We ran MS2 on tetragonal AgIn₄AlSe₈ (P-42m, no. 111) (remark: doubtful: it includes the strain energy of another functional's geometry) and found that its formation energy is -0.56 eV per atom. We ran HSE06 on tetragonal GeTe₂ (germanium ditelluride) (I4/mmm, no. 139) (remark: doubtful: it includes the strain energy of another functional's geometry) and found that its formation energy is 0.08 eV per atom. We ran HSE06 on orthorhombic ordered SrPdSb₀.₂₅As₀.₇₅ (Imm2, no. 44) and found that its formation energy is -1.09 eV per atom. We ran r²SCAN+D3(BJ)-ATM on rhombohedral NaAl₂BiO₆ (R3, no. 146) and found that its formation energy is -2.23 eV per atom. We ran HSE06 on trigonal Ta₂WSnSe₈ (P3m1, no. 156) (remark: doubtful: it includes the strain energy of another functional's geometry) and found that its formation energy is -0.58 eV per atom. When hexagonal TiWS₂Te₂ (P-6m2, no. 187) is calculated with optB88-vdW, the formation energy is -0.70 eV per atom. When orthorhombic Ta₂TiN₃ (Amm2, no. 38) is calculated with OFR2 (remark: doubtful: it includes the strain energy of another functional's geometry), the formation energy is -1.45 eV per atom. We ran r2SCAN on Rb2SnZn2Te4 (C2/m) and found that its formation energy is -0.75 eV per atom. We ran LDA on Au2GeSiS4 (Fmm2) (remark: doubtful: it includes the strain energy of another functional's geometry) and found that its formation energy is -0.24 eV per atom. We ran optB86b-vdW on orthorhombic Ga₃GeSe₂ (Immm, no. 71) (remark: doubtful: it includes the strain energy of another functional's geometry) and found that its formation energy is -0.24 eV per atom. When tetragonal ordered Hf₀.₅Zr₁.₅Hg (P4mm, no. 99) is calculated with PBEsol, the formation energy is -0.22 eV per atom. We ran r2SCAN on cubic Li₃PTe₄ (I-43m, no. 217) and found that its formation energy is -0.54 eV per atom. We ran MACE-MPA-0 (machine-learned potential) on rhombohedral PbZn₄SSe₄ (R3m, no. 160) and found that its formation energy is -0.64 eV per atom. When tetragonal InB₄PAs₄ (I-4, no. 82) is calculated with RPA@r²SCAN, the formation energy is -0.05 eV per atom. When monoclinic ordered Cs₁.₅Rb₀.₅PdTe₂ (C2, no. 5) is calculated with vdW-DF3-opt2, the formation energy is -0.82 eV per atom. We ran OFR2 on trigonal CoNi₃Cu₈ (P-3m1, no. 164) (remark: doubtful: it includes the strain energy of another functional's geometry) and found that its formation energy is 0.04 eV per atom. When tetragonal Ir₂PdGa (P4/mmm, no. 123) is calculated with OFR2, the formation energy is -0.06 eV per atom. We ran WC on orthorhombic Li₂MgCl₄ (Cmmm, no. 65) and found that its formation energy is -2.02 eV per atom. When monoclinic Bi₃SbO₂Se₄ (Cm, no. 8) is calculated with r2SCAN, the formation energy is -0.66 eV per atom. We ran HSE06 on TiGaAs (P4/nmm) (remark: doubtful: it includes the strain energy of another functional's geometry) and found that its formation energy is -0.54 eV per atom. We ran SevenNet-l3i5 (machine-learned potential) on tetragonal Sr₃Lu₂Ag₂O₅Se₂ (I4/mmm, no. 139) and found that its formation energy is -2.39 eV per atom. When orthorhombic ordered GdCoSi₂.₅Ge₀.₅ (Amm2, no. 38) is calculated with HSE06, the formation energy is -0.55 eV per atom. When orthorhombic ordered VMo₀.₂₅W₀.₇₅ (Fmmm, no. 69) is calculated with SevenNet-0 (machine-learned potential), the formation energy is -0.14 eV per atom. We ran r2SCAN on Hf3VC4 (Pm-3m) and found that its formation energy is -0.91 eV per atom. We ran r2SCAN on tetragonal AgGaI₄ (I-4, no. 82) and found that its formation energy is -0.68 eV per atom. When rhombohedral Al₂B₃P₄Sb (R3m, no. 160) is calculated with PBEsol, the formation energy is -0.10 eV per atom. We ran r2SCAN on MgAuPd2 (P4/mmm) and found that its formation energy is -0.55 eV per atom. When BP (P63/mmc) is calculated with RPA@r²SCAN, the formation energy is 0.84 eV per atom. Experimentally, BP (F-43m) has a formation enthalpy of -115.5 kJ/mol (298 K, fluorine combustion calorimetry). We ran AM05 on monoclinic GaAl₂N₂Sb (P2₁, no. 4) (remark: doubtful: it includes the strain energy of another functional's geometry) and found that its formation energy is -0.55 eV per atom. When tetragonal Cu₅PdSn₂ (I4/mmm, no. 139) is calculated with PBEsol, the formation energy is -0.09 eV per atom. We ran r2SCAN on triclinic RbHgBiBr₅Cl (P1, no. 1) and found that its formation energy is -1.15 eV per atom. We ran PET-OMat-S (machine-learned potential) on tetragonal TiNbSi₂As₂ (P4mm, no. 99) and found that its formation energy is -0.61 eV per atom.